Measurements on Ca3WO6 (P21/c) at ambient pressure find a volume of 12.91 Å³/atom (diffraction).
Q: What does CHGNet 0.3.0 (machine-learned potential) give for Ca3WO6 (space group #225) (at 3 GPa)?
A: The V/N is 13.9 Å^3/atom.